r²SCAN predicts that PtAg2Zn3 (space group P4/mmm) has a volume per atom of 15 Å^3/atom.
r²SCAN predicts that ordered SrZn<sub>0.5</sub>Cd<sub>0.5</sub>C<sub>2</sub>N<sub>4</sub> (space group No. 38) has a calculated density of 3.493 g/cm³, a mean NN distance of 1.496 Å, an a-axis lattice constant of 6.566 Å, a lattice parameter b of 3.692 Å, a unit cell dimension c of 20.13 Å and a Zn–neighbour distance averaged over the 4 closest atoms of 2.044 Å.
HSE predicts that BiGeSbSe<sub>4</sub> (space group No. 160) has a calculated band-gap energy of 0.4 eV.
Measurements on CuScS2 (P3m1) find a band gap of 1.8 eV (optical absorption). HSE gives CuScS<sub>2</sub> (space group No. 166) a calculated band-gap energy of 2.4 eV.
r²SCAN predicts that Fe<sub>3</sub>V (space group No. 221) (remark: doubtful) has a ΔE<sub>f</sub> of 0.0 eV per atom.
PET-OMat-S (machine-learned potential) gives CuNiIrBa (space group No. 160) (+0.8% (0001) biaxial strain) (remark: without LO-TO splitting) a highest optical phonon frequency at Γ of 220 cm-1.
PET-OMAD-S (machine-learned potential) predicts that KC<sub>2</sub>N<sub>2</sub>Br (space group No. 12) has a volume per atom of 25 Å^3/atom.
When KNO2 (orthorhombic) is measured, the formation enthalpy is -369.82 kJ/mol (298.15 K). GAM gives potassium nitrite (space group No. 44) a ΔE<sub>f</sub> of -0.9 eV per atom.
r²SCAN predicts that ordered LaCl<sub>1.5</sub>I<sub>1.5</sub> (space group No. 174) has a Debye characteristic temperature from elastic data of 184.6 K.
PET-MAD-S 1.6+D3(BJ) (machine-learned potential) gives Ga<sub>2</sub>SiSe (space group No. 122) a volume per atom of 23 Å^3/atom.
PBEsol+DMFT gives MoV<sub>5</sub>Si<sub>2</sub> (space group No. 115) a calculated band-gap energy of 0.0 eV.
LAK gives ordered W<sub>0.5</sub>Mo<sub>0.5</sub>Rh (space group No. 47) a volume per atom of 15 Å^3/atom.
HISS+SOC gives ordered In<sub>0.375</sub>Ga<sub>0.375</sub>Al<sub>0.25</sub>P (space group No. 160) a calculated band-gap energy of 2.1 eV.
GGA-PBEsol predicts that ordered RuAl<sub>0.25</sub>Ga<sub>0.75</sub> (space group No. 229) has a polycrystalline longitudinal sound velocity of 6.094 km s⁻¹, a transverse elastic wave velocity in the polycrystal of 3.277 km s⁻¹ and a Debye characteristic temperature from elastic data of 459.6 K.
optPBE-vdW gives Al<sub>5</sub>InP<sub>6</sub> (space group No. 21) (remark: doubtful) a m<sub>e</sub>* of 0.36 m_0.
In the lab, MgNaSb (P4/nmm) shows a volume of 27.57 Å³/atom (diffraction). GGA-PBEsol gives MgNaSb (space group No. 129) a volume per atom of 27 Å^3/atom.